compound; space group; theory; result; lab value
Ag2RaSnS4 (silver radium tin sulfide); I-42m, #121; r2SCAN meta-GGA; average volume per atom 25.9 Å³/atom; -
NpON; P4/nmm, #129; r2SCAN meta-GGA; E_f -2.38 eV/atom; -
Li2ZnO2 (lithium zinc oxide); I4_1/acd, #142; r2SCAN meta-GGA; E_f -1.51 eV/atom; -
Cs3ScSb2 (cesium scandium antimonide); Ibam, #72; r2SCAN meta-GGA; total magnetic moment per atom 0.00 μB per atom; -
AgGa2Te3I; Cm, #8; HSE06 hybrid DFT; theoretical bandgap energy 1.32 eV; -
Cs2Ta3I5Cl4; C2/m, #12; HSE06 hybrid DFT; theoretical bandgap energy 1.90 eV; -
AlOCl; Pmmn, #59; r²SCAN+rVV10; energy per unit area required to peel a layer from the bulk 14.7 meV/Å²; -
K3Na2LiTeO6; Cc, #9; r²SCANh; average volume per atom 14.2 Å³/atom; volume 14.36 Å³/atom (diffraction)